Computed values

SCAN predicts that HfNbPd (space group P4/nmm) has a formation energy per atom of -0.50 eV/atom. optPBE-vdW gives ScGe2SbSe5 (space group Cm) a formation energy per atom of -0.63 eV/atom. PBEsol predicts that MoAl (space group Pmma) has a formation energy per atom of -0.11 eV/atom. rVV10 gives Ir4Se3SF4 (space group R3m) a formation energy per atom of -0.79 eV/atom. WC gives MgPbCdSnTe4 (space group P2/m) (remark: doubtful: it includes the strain energy of another functional's geometry) a formation energy per atom of -0.41 eV/atom. BLYP gives MoPtNi2 (space group Pmm2) (remark: doubtful: it includes the strain energy of another functional's geometry) a formation energy per atom of -0.03 eV/atom. r2SCAN predicts that Ca2MgAl2Se6 (space group P1) has a formation energy per atom of -1.43 eV/atom. TM predicts that Hg3TeS2 (space group C2) (remark: doubtful: it includes the strain energy of another functional's geometry) has a formation energy per atom of -0.12 eV/atom. PET-MAD-S 1.6 (machine-learned potential) gives Ba2SrMg (space group P4/mmm) a formation energy per atom of -0.02 eV/atom. HSE06 gives Ta2Nb (space group P4/nmm) a formation energy per atom of 0.00 eV/atom. PBEsol predicts that gamma-TaNO has a formation energy per atom of -1.97 eV/atom. r2SCAN gives SnCdS2 (space group R-3m) a formation energy per atom of -0.56 eV/atom. PBEsol gives high-cristobalite aluminum orthophosphate a formation energy per atom of -2.67 eV/atom. Experiment gives AlPO4 (P3221) a formation enthalpy of -1734 kJ/mol (298.15 K, HF solution calorimetry of Juza et al.). r2SCAN gives Be3CdZn2S6 (space group P3m1) a formation energy per atom of -1.00 eV/atom. r2SCAN-L predicts that CaPdCuGa2 (space group I-4m2) (remark: doubtful: it includes the strain energy of another functional's geometry) has a formation energy per atom of -0.50 eV/atom. LDA gives Pb3ZnSn2Te6 (space group Amm2) (remark: doubtful: it includes the strain energy of another functional's geometry) a formation energy per atom of -0.23 eV/atom. r2SCAN+D3(BJ)-ATM gives Sr2MgN6C6O6 (space group R-3) a formation energy per atom of -1.37 eV/atom. r2SCAN+SOC gives In2Al5N4As3 (space group R3m) a formation energy per atom of -0.67 eV/atom. r2SCAN+rVV10 gives HfPdNiGa (space group F-43m) a formation energy per atom of -0.62 eV/atom. PET-MAD-S 1.6 (machine-learned potential) gives InGa6P7 (space group I-4m2) a formation energy per atom of -0.49 eV/atom. r2SCAN gives Mg3Zn3S4Te2 (space group P3m1) a formation energy per atom of -1.02 eV/atom. r2SCAN gives MoO2Cl2 (space group Pmc21) (remark: doubtful: it includes the strain energy of another functional's geometry) a formation energy per atom of -1.64 eV/atom. When MoO2Cl2 (phase not stated) is measured, the formation enthalpy is -732.1 kJ/mol (298 K). r2SCAN gives BaAu2P2 (space group P21/m) a formation energy per atom of -0.55 eV/atom. PBEsol gives CdZnGe2Sb4 (space group I-4) a formation energy per atom of 0.05 eV/atom.